* Sr₂ZrTiO₆(100) (I4/m, No. 87), 11.2 Å film: LDA+U (remark: doubtful: it includes the strain energy of another functional's geometry) surface energy per unit area 1.50 J/m2
* carbon (C2/m, No. 12), v_C⁰ (site 2 of 2), 36-atom cell, from the pure elements: rev-vdW-DF2 formation enthalpy 7.80 eV
* Ge₂SSe (Pmc2₁, No. 26), nanosheet, 1 layer: rVV10 electron affinity χ 3.43 eV
* ZrCo2 (Fd-3m): PBE electronic density of states near the Fermi level (within about 0.4 eV) 1.190 states/eV per atom
* WMoSi₄ (Imma, No. 74), Ge_Si (next to 3 Mo, 5 Si and 2 W), 1 in 24: r2SCAN (remark: doubtful: it includes the strain energy of another functional's geometry) substitution energy E_sub 0.74 eV
* Ag₂SnTe₃ (Imm2, No. 44): SevenNet-0 (machine-learned potential) ΔEf -0.16 eV/atom
* rhombohedral lanthanum aluminum oxide(112̄0) (R3̄c, No. 167), 10.7 Å film: HSE06 calculated band gap Eg 5.20 eV [lab value: bulk LaAlO3 (R-3c): band gap 5.6 eV (single crystal, optical measurement)]
* molybdenum, (111) slab, about 13 Å thick: PW91 electronic density of states near the Fermi level (within about 0.2 eV) 0.849 states/eV per atom
* MnGa₄ (Im3̄m, No. 229), Mn_Ga⁰, 30-atom cell: r2SCAN electronic density of states near the Fermi level (within about 0.4 eV) 0.280 states/eV per atom, spin polarisation of the electronic states near the Fermi level -15.61 %, net spin magnetisation per cell 4.121 μB, highest spin moment of any atom 3.715 μB
* Mg₃ZnIn₂ (P6̄2m, No. 189): r2SCAN length of lattice vector a 5.668 Å, unit-cell edge length c 4.686 Å
* Li₉Al₄(100) (P1̄, No. 2), 4.3 Å film: PET-MAD-S 1.6 (machine-learned potential) surface energy per unit area 0.79 J/m2
* Sc₂AlIn₃N₆(010) (C2/m, No. 12), 14.3 Å film: r2SCAN calculated direct band gap 0.918 eV
* Be₃ZnO₄ (I4̄2m, No. 121), Al_Be (site 1 of 2), under +0.5% of biaxial strain in the (001) plane, 1 in 15: PBEsol length of lattice vector a 4.046 Å, unit-cell edge length c 8.026 Å, mean dopant–neighbour distance over the 4 closest atoms 1.778 Å, change in cell volume per atom 2.785 %
* Ga2TeSe (P3m1): r²SCAN+D3(BJ) electron band mass 0.12 m_e
* ThMn12-type Be₁₂Ti, v_Ti⁰, 52-atom cell: r2SCAN average outward breathing displacement of the defect's nearest neighbours 0.009 Å, maximum host-atom displacement 0.048 Å
* orthorhombic cesium lead tribromide(010) (Pnma, No. 62), 9.1 Å film: PBEsol average nearest-neighbour interatomic distance 2.959 Å, height difference between the highest and lowest nuclei in the film 7.077 Å, min. internuclear distance 2.762 Å